Simulation summary

Compound & Space group & lab value & Theory & Bulk modulus B$_0$ [GPa] \\
\hline
FeB & Cmcm & FeB (Pnma): bulk modulus = 248 GPa (powder, X-ray diffraction in a diamond anvil cell to 24 GPa) & PBEsol & 304 \\
Ta$_2$VMo$_3$ & P4/mmm & - & PET-MAD-S 1.6 (machine-learned potential) & 179 \\
VCo$_8$ & I4/mmm & - & MEAM (force field) & 194 \\
TaVCrC$_2$ & R3m & - & PBEsol & 274 \\
tetragonal BaSrAgSbO6 & I-4 & - & HSE06 & 118 \\
Co$_6$Pd$_2$Ni & C2/m & - & PET-OMat-S (machine-learned potential) & 163 \\
Li$_2$MgCoF$_6$ & R3 & - & PBEsol & 78 \\
Y3Ag2Al & C2/m & - & PET-OMAD-S (machine-learned potential) & 67 \\
HfTi$_3$Rh$_4$Si$_4$ & Pm & - & PBEsol & 203 \\
Au$_3$In$_3$Sn & R$\bar{3}$ & - & PET-OMat-S (machine-learned potential) & 52 \\
NbNiGe & I4/mmm & - & PET-OMat-S (machine-learned potential) & 178 \\
Mg$_3$ZnSe$_4$ & P$\bar{4}$3m & - & SOGGA & 52 \\